{"compound": "LiMgSb (lithium magnesium antimonide)", "space_group": "P63mc", "method": "TASK", "electron effective mass [electron masses]": 0.41}
{"compound": "Hf5Pt3", "space_group": "P-4m2", "method": "PET-MAD-S 1.6 (machine-learned potential)", "remark": "without LO-TO splitting", "highest zone-center phonon [cm⁻¹]": 225}
{"compound": "Ta-Mo-Au compound Ta3MoAu2", "space_group": "Amm2", "method": "HSE06", "volume [Å³ per atom]": 17.2}
{"compound": "tellurium(VI) oxide", "space_group": "R-3c", "system": "+2.4% biaxial strain in (0001), no Poisson relaxation", "expt.": "unstrained TeO3 (VF3-type rhombohedral (phase I, beta-TeO3), R-3c): band gap = 3.25 eV (powder)", "method": "LAK", "theoretical band gap [eV]": 1.76}